Calculated properties

body-centered cubic molybdenum | DFT (PBEsol) | average volume per atom: 15.3 Å^3/atom; vs observed: volume 15.57 Å³/atom (diffraction)
GePdPt$_{3}$Si$_{3}$ [No. 6], +1% uniaxial deformation along [010] | r2SCAN meta-GGA | DOS within ~0.2 eV of E$_{F}$: 0.231 states/eV per atom | strain energy E$_{s}$: 0.663 meV/atom | uniaxial normal stress (compression negative): 1.487 GPa
AgAlCl$_{6}$Cs$_{2}$ [No. 225] | DFT (PBE) (remark: without LO-TO splitting) | highest-frequency Γ mode without LO–TO splitting: 289 cm-1
FeIrPtNi [P2/m] | SevenNet-0 (machine-learned potential) (remark: not the ground state) | average volume per atom: 13.3 Å^3/atom
RuSiTa [No. 46], (001) plane strained biaxially by -1% | DFT (PBEsol) | average volume per atom: 14.3 Å^3/atom
AgAuInPd [No. 216] | MACE-MPA-0 (machine-learned potential) | formation enthalpy: -0.23 eV/atom
CrGeTe$_{3}$, ultrathin sheet | DFT (PBEsol) | a-axis length: 6.786 Å | average nearest-neighbor distance: 2.584 Å | thickness d from the bottommost to the topmost atom: 3.402 Å
ordered ZnS$_{0.5}$Se$_{0.5}$ [No. 115], (001) plane strained biaxially by +3% | DFT (PBEsol) | average volume per atom: 21.2 Å^3/atom
ordered PtSn$_{0.5}$Si$_{0.5}$ [No. 31], (001) plane strained biaxially by +1% | r2SCAN meta-GGA (remark: doubtful) | strain energy E$_{s}$: 2.577 meV/atom
ordered Ge$_{0.125}$Si$_{0.875}$ [No. 115], (001) plane strained biaxially by -2% | GW (G₀W₀@PBE) | calculated smallest valence-to-conduction band gap at the same k-point: 1.239 eV
ordered InP$_{0.5}$Sb$_{0.5}$ [No. 115] | PBE0 | calculated band gap: 0.84 eV
cubic zirconium(IV) oxide, pressurized to 6 GPa | DFT-LDA | average volume per atom: 10.5 Å^3/atom; vs observed: ZrO2 (Fm-3m) at ambient pressure: volume 10.99 Å³/atom (diffraction)
SnSrHf2O6 [P4/mmm] | WC (remark: doubtful: it includes the strain energy of another functional's geometry) | formation enthalpy: -3.15 eV/atom
HfO2 [Pca21], +1% uniaxial strain along [100] | DFT (PBEsol) | harmonic average of the effective mass of holes over crystal directions: 1.979 m0 | strain energy E$_{s}$: 1.033 meV/atom | uniaxial normal stress (compression negative): 3.276 GPa
BeCdSSe [No. 8] | DFT (PBE) | average volume per atom: 21.3 Å^3/atom
CdO$_{4}$Sn$_{3}$, ultrathin sheet | DFT (PBEsol) (remark: doubtful) | ionization potential (IP): 5.22 eV